Computed values

According to LDA, hexagonal AlBNP [P-6m2, #187] (under uniaxial strain of +3% in the [11-20] direction) (remark: doubtful: the gap is so narrow that the bands may be crossed or inverted) has a calculated band gap of 0.09 eV.

According to PBE, orthorhombic barium titanium selenide (BaTiSe3) [Amm2, #38] has a calculated band gap of 0.00 eV. Measurements on BaTiSe3 (P31c) find a band gap of 0.2 eV (lowest absorption edge in polarised infrared transmission).